[PBEsol+D3] BaCl4Cs2 (No. 139): conduction-band effective mass = 0.43 m_e
[LAK] ordered Ta0.5Nb0.5W (No. 216): average volume per atom = 17.4 Å3/atom
[DFT-r2SCAN] MgSSeZn (No. 115), +3% (001) biaxial strain, out-of-plane dimension fixed: min. optical phonon freq. at Γ (imag. as negative) = 60.59 cm^-1, one-third of the trace of the high-frequency dielectric tensor = 4.903, n∞ (orientational average) = 2.214, birefringence n∥ − n⊥ relative to the optic axis = -0.048
[HISS] Ag2Cs2SeTe (No. 187): computed VBM–CBM gap = 1.17 eV
[PET-OMat-S (machine-learned potential)] ordered Rb0.5Li0.5Cl (No. 129), uniaxial strain ε = +2.4% along [001]: average volume per atom = 27.6 Å3/atom
[optPBE-vdW] Ca2Pd3Si (No. 166), (11-20) plane strained biaxially by +2%: computed VBM–CBM gap = 0.00 eV
[DFT-r2SCAN] face-centered cubic gold, uniaxial [001] strain of +3%, laterally clamped: mean nearest-neighbour (NN) spacing = 2.916 angstrom, shortest Au–X distance (X in the first shell) = 2.916 angstrom, maximum first-shell Au–neighbour separation r_max = 2.960 angstrom
[MACE-MPA-0 (machine-learned potential)] AlGaN4Sc2 (No. 82): formation energy = -1.24 eV atom⁻¹
[DFT-PBEsol] MgHg2SSe2 (P3m1): min. optical phonon freq. at Γ (imag. as negative) = -77.08 cm^-1
[DFT (LDA)] IrNiRhW (No. 119): density of states N(E) averaged over approximately EF ± 0.2 eV = 0.909 states/eV per atom, mean Fermi velocity ⟨vF⟩ = 3.304 10⁵ m/s
[LAK] AlBGaInP4 (No. 6) (remark: doubtful: it includes the strain energy of another functional's geometry): formation energy = -0.31 eV atom⁻¹
[MACE-MPA-0 (machine-learned potential)] CaB2HfO6 (R-3c): min. optical phonon freq. at Γ (imag. as negative) = 49.78 cm^-1
[BLYP] Cu2Ga3La (No. 191): average volume per atom = 19.0 Å3/atom
[DFT-PBEsol] HfYZr2 (No. 65): bulk elastic modulus = 81 GPa
[PET-MAD-S 1.6 (machine-learned potential)] NbS4Y (No. 13): average volume per atom = 21.8 Å3/atom
[r2SCAN+D3(BJ)] ZnSb2S (R3m) (remark: without LO-TO splitting): top zone-centre optical mode = 297 cm^-1
[DFT (LDA)] zincblende cadmium(II) telluride: average volume per atom = 32.8 Å3/atom; vs measured: volume = 34.01 Å³/atom (diffraction)
[v2-sregTM] CuEuIrZn (No. 160): magnetic moment = 1.73 μB per atom
[RPA@r2SCAN] strontium aluminum niobate (Sr2AlNbO6) (No. 87) (remark: doubtful: it includes the strain energy of another functional's geometry): formation energy = -3.30 eV atom⁻¹
[DFT-r2SCAN] Ba3S8Sn2Sr (No. 5): min. optical phonon freq. at Γ (imag. as negative) = 50.17 cm^-1, one-third of the trace of the high-frequency dielectric tensor = 4.638, n∞ (orientational average) = 2.154
[vdW-DF3-opt2] ordered Sn0.25Si0.125Ge0.625 (No. 8): average volume per atom = 25.3 Å3/atom
[BEEF-vdW] Cu5NiPt2 (No. 139), (100) plane strained biaxially by +1%: average volume per atom = 13.2 Å3/atom
[DFT-r2SCAN] As3Ba2In2PSr (No. 8): average volume per atom = 29.9 Å3/atom
[MACE-MPA-0 (machine-learned potential)] NiSc2Zn (No. 123): min. optical phonon freq. at Γ (imag. as negative) = 111.5 cm^-1
[DFT-PBEsol] Ga4AlAs5 (Imm2): average volume per atom = 22.7 Å3/atom
[TPSS] Ta2WN3 (R32): average volume per atom = 10.7 Å3/atom
[rVV10] TaTiNb4Si4 (P4/m): density of states N(E) averaged over approximately EF ± 0.2 eV = 0.555 states/eV per atom
[PET-OMat-S (machine-learned potential)] AgCuTi8Zn2 (No. 139): Voigt–Reuss–Hill shear modulus = 46.97 GPa, E_VRH = 122.8 GPa, highest phonon frequency at q = 0 for the cell used in the calculation = 278.9 cm^-1, alloy formation enthalpy from the P4/mmm parent compounds Ti4AgZn and Ti4CuZn = 12.20 meV/atom, Hill-averaged Poisson ratio = 0.307, aggregate compressional wave velocity VP = 5.397 km s⁻¹
[PET-MAD-S 1.6+D3(BJ) (machine-learned potential)] GaRhF6 (R-3): bulk elastic modulus = 59 GPa
[DFT-PBEsol] AgBr6Cs2P (No. 225) (remark: doubtful: the gap is so narrow that the bands may be inverted): hole effective mass (harmonic mean over directions) = 0.304 m_e
[DFT-r2SCAN] Au4Cr (No. 87) (remark: not the ground state): density ρ = 16.29 g/cc, mean nearest-neighbour (NN) spacing = 2.866 angstrom, lattice constant a = 6.488 angstrom, unit-cell edge length c = 4.067 angstrom, mean bond length between the Au site and its 14 nearest neighbours = 3.063 angstrom
[PBE0@PBE] Cd2HgTe4Zn (No. 115): computed direct gap Eg,dir = 1.863 eV